Calculated properties

Formula & Symmetry & Case & Theory & Remark & Result & lab value \\
\hline
Ca$_{2}$La$_{4}$NPSn$_{2}$ & I4/mmm & - & r²SCAN & - & volume 29.2 A^3/atom & - \\
ScCu2Al3 & P6/mmm & - & r²SCAN & - & formation energy per atom -0.39 eV/atom & - \\
CaSn$_{2}$SrTe$_{4}$ & P2/m & - & GGA-PBEsol & - & hole effective mass (harmonic mean over directions) 0.259 m0 & - \\
Nb$_{2}$PtTi & Ama2 & - & GGA-PBEsol & - & volume 16.4 A^3/atom & - \\
AlAsLaP & Cm & - & GGA-PBEsol & - & volume 25.3 A^3/atom & - \\
La$_{2}$N$_{4}$W & Fddd & - & r²SCAN & - & hole effective mass (harmonic mean over directions) 1.336 m0 & - \\
stannite CdCu$_{2}$SiTe$_{4}$ & I-42m & - & PBEsol+D3(BJ) & - & theoretical energy band gap 0.47 eV & - \\
NiCuTe & P4/nmm & - & HISS & - & volume 15.8 A^3/atom & - \\
Cs3LuBrCl5 & P1 & - & HSE & - & volume 39.7 A^3/atom & - \\
Ca$_{3}$EuZn$_{2}$ & P4mm & - & GGA-PBEsol & - & near-E$_{F}$ spin polarization 31.40 %; G$_{VRH}$ 18.57 GPa; Young's modulus (Voigt–Reuss–Hill average) 45.21 GPa; elastic constant C$_{11}$ 52.69 GPa; elastic constant C$_{12}$ 12.86 GPa; elastic constant C$_{13}$ 16.76 GPa & - \\
SbSc$_{2}$Se & R3m & - & r²SCAN & - & crystal density 5.170 g cm⁻³; mean distance to the closest neighbouring atom 2.848 Å; length of lattice vector a 3.928 Å; length of lattice vector c 20.95 Å; average Se-site bond length (6 nearest neighbors) 2.858 Å & - \\
Pt2Mo-type Ni$_{2}$V & - & +2% uniaxial strain along [001] & HSE & - & min. optical phonon freq. at Γ (imag. as negative) 186.9 cm⁻¹ & - \\
Pd$_{7}$Zn & Fm-3m & - & r²SCAN & - & formation energy per atom -0.18 eV/atom & - \\
AgSe$_{3}$SrY & Cmcm & - & DFT-LDA & - & hole effective mass (harmonic mean over directions) 0.341 m0 & - \\
AlPt$_{2}$SiSr & I-4m2 & - & HSE03 & - & min. optical phonon freq. at Γ (imag. as negative) 95.49 cm⁻¹ & - \\
Cd$_{2}$SSe$_{4}$Zn$_{3}$ & R3m & - & HISS & - & elastic constant C$_{13}$ 40.47 GPa; elastic constant C$_{33}$ 116.5 GPa; elastic constant C$_{44}$ 21.60 GPa; Poisson's ratio (Voigt–Reuss–Hill average) 0.325; longitudinal sound speed in the polycrystalline material 4.295 km s⁻¹; v$_{t}$ (polycrystal) 2.189 km s⁻¹ & - \\
SrAg2In & F-43m & - & vdW-DF3-opt2 & - & density of electronic states g(E) within roughly 0.2 eV on either side of the Fermi level 0.628 states/eV per atom & - \\
GaIrNb & P-62m & - & GGA-PBEsol & without LO-TO splitting & ω$_{max}$(Γ) 266 cm⁻¹ & - \\
HfNbGe2 & Imm2 & on the lattice of HfMoGe2 & MS-PBEl & - & density of electronic states g(E) within roughly 0.2 eV on either side of the Fermi level 0.832 states/eV per atom; average electron speed at the Fermi level 2.354 10⁵ m/s & - \\
Ag$_{4}$Al & Immm & - & HSE & - & min. optical phonon freq. at Γ (imag. as negative) 55.49 cm⁻¹ & - \\
InSc$_{2}$Zn & P4/mmm & +4.5% shear strain between [100] and [001] & r²SCAN & without LO-TO splitting & ω$_{max}$(Γ) 230 cm⁻¹ & - \\
GaAlBN3 & Imm2 & - & GGA-PBEsol & without LO-TO splitting & ω$_{max}$(Γ) 955 cm⁻¹ & - \\
stannite Cu2ZnGeSe4 & I-42m & -2.4% uniaxial strain along [100] & HSE & - & theoretical E$_{g}$^dir 0.855 eV; strain energy 1.979 meV atom⁻¹; uniaxial stress (+ tensile, − compressive) -1.163 GPa & unstrained Cu2ZnGeSe4 (I-4): band gap 1.38 eV (powder, diffuse reflectance) \\
Li2YScSe2S2 & P2/m & - & GGA-PBEsol & - & theoretical energy band gap 1.30 eV & - \\
AuPd$_{2}$Zn & I4/mmm & - & r²SCAN & - & formation energy per atom -0.36 eV/atom & - \\
Ca$_{2}$MgPd$_{2}$ & Immm & +2.4% biaxial strain in the (001) plane, other dimensions held & HSEsol & - & density of electronic states g(E) within roughly 0.2 eV on either side of the Fermi level 0.355 states/eV per atom; strain energy 11.24 meV atom⁻¹; avg. in-plane stress (+ = tension) 3.217 GPa & - \\
PS$_{3}$Tl & Immm & - & r²SCAN & - & length of lattice vector a 6.981 Å; cell parameter along the b axis 8.075 Å; length of lattice vector c 9.080 Å; crystal density 4.302 g cm⁻³; mean distance to the closest neighbouring atom 2.287 Å & a = 6.892, b = 7.932, c = 9.019 Å (diffraction, on the paper's own axes) \\
AlCuSn & F-43m & - & GGA-PBEsol & - & density of electronic states g(E) within roughly 0.2 eV on either side of the Fermi level 0.303 states/eV per atom; average electron speed at the Fermi level 10.41 10⁵ m/s; G$_{VRH}$ 32.07 GPa; Young's modulus (Voigt–Reuss–Hill average) 85.60 GPa; elastic constant C$_{11}$ 126.2 GPa; elastic constant C$_{12}$ 66.29 GPa & - \\
MgPd$_{2}$Zr & P4/mmm & - & LDA+SOC & - & density of electronic states g(E) within roughly 0.2 eV on either side of the Fermi level 0.747 states/eV per atom; average electron speed at the Fermi level 4.036 10⁵ m/s & - \\
Ge$_{2}$O$_{8}$SnZn$_{2}$ & C2/m & - & r²SCAN & - & electron effective mass m* 0.27 m0 & - \\
AlCs$_{3}$H$_{3}$Sb$_{3}$Sc$_{2}$ & R3 & - & r²SCAN & - & ε$_{s}$ 9.5 & - \\
AgAl & P4$_{2}$/mmc & - & GGA-PBEsol & - & density of electronic states g(E) within roughly 0.2 eV on either side of the Fermi level 0.302 states/eV per atom & - \\